With SevenNet-l3i5 (machine-learned potential), we obtain for MoTa8 [I4/mmm] (remark: without LO-TO splitting) a highest-frequency Γ mode without LO–TO splitting of 168 cm⁻¹.
With PBEsol, we obtain for Mn4Sr2Si3Ge [Amm2] (under 2 GPa pressure) a largest Si–ligand distance in the first coordination shell of 2.347 Å and a ΔV/V_0 of -2.343 %.
With LDA, we obtain for Al5CoPt4 [P4/mmm] (shear strain of +4.5% between the [001] and [100] directions) (remark: doubtful: the run may have ended in a false, metastable or unconverged electronic or spin state) a spin polarization P close to the Fermi level of -4.88 % and a maximum spin magnetic moment on a single atom of 0.357 Bohr magnetons.
With PBEsol, we obtain for a two-dimensional structure of ScGeBiTe4 (strained +1.5% along both in-plane axes) (remark: doubtful) an IP of 5.76 eV.
With LDA, we obtain for wurtzite InAs [P63mc] (+0.8% biaxial strain in the (10-10) plane) a V/N of 27.7 Å3/atom. Experiment gives unstrained InAs (F-43m) a volume of 27.79 Å³/atom (diffraction).
Calculations on Cr3Nb7 [C2/m] with HSE06 yield a V/N of 15.9 Å3/atom.
With r2SCAN, we obtain for Ti2W10Al3Cu [Fmm2] (+4.5% biaxial strain in the (001) plane) an a of 10.43 Å, a length of lattice vector b of 10.44 Å, a cell parameter along the c axis of 9.571 Å, a D_calc of 13.26 g/cm3, a mean nearest-neighbour (NN) spacing of 2.563 Å and a shortest Cu–neighbor distance in the first coordination shell of 2.712 Å.
Calculations on NbGa4O8 [C2/m] with r2SCAN yield an a of 12.47 Å, a length of lattice vector b of 3.002 Å, a cell parameter along the c axis of 9.828 Å, a D_calc of 5.530 g/cm3, a mean nearest-neighbour (NN) spacing of 1.886 Å and a conventional-cell β of 125.3 degrees.
With HISS, we obtain for C6Cl2N2S4 [P21/c] (under 4 GPa pressure) a computed energy gap of 1.09 eV.
Calculations on TaW5Mo4 [P4/mmm] (-1.5% biaxial strain in the (001) plane) with r2SCAN yield a V/N of 15.8 Å3/atom.
Calculations on ScSb [Pm-3m] with r2SCAN yield an enthalpy of formation of -0.68 eV per atom. In experiments on ScSb (Fm-3m), the formation enthalpy is -224 kJ/mol (298 K, direct synthesis calorimetry).
Calculations on As2O3 [P-421c] with vdW-DF-cx yield a computed energy gap of 3.04 eV. When As2O3 (monoclinic, P21/c) is measured, the band gap is 4.0 eV.
With r2SCAN, we obtain for Al7Co2Mn2 [C2/m] (biaxial ε_∥ = -2%, (001) plane) a V/N of 13.2 Å3/atom.
Calculations on PdSnTe3Se [P3m1] with PBEsol yield a K_0 of 62 GPa.
With r2SCAN, we obtain for KTe [P-62m] (at 0.5 GPa) (remark: doubtful: differences from other cells or methods may come from unequal k-meshes, smearings or other settings) a cell parameter along the c axis of 6.421 Å, a D_calc of 3.323 g/cm3 and a mean nearest-neighbour (NN) spacing of 3.178 Å. Experimentally, KTe (P-62m) at ambient pressure has a = 9.664, c = 6.478 Å (diffraction).
Calculations on TiNb [Pmmn] with HISS+SOC yield a V/N of 17.5 Å3/atom.